## nickel carbonate (NiCO$_{3}$) [R-3c, No. 167], -1% strain applied along the [1-100] axis
r²SCAN results
remark: not the ground state
mean atomic volume: 9 Å³ per atom
experimental value: unstrained NiCO3 (R-3c): volume = 8.98 Å³/atom (diffraction)

## NiLi$_{8}$ [I4/mmm, No. 139]
PBEsol results
mean atomic volume: 17 Å³ per atom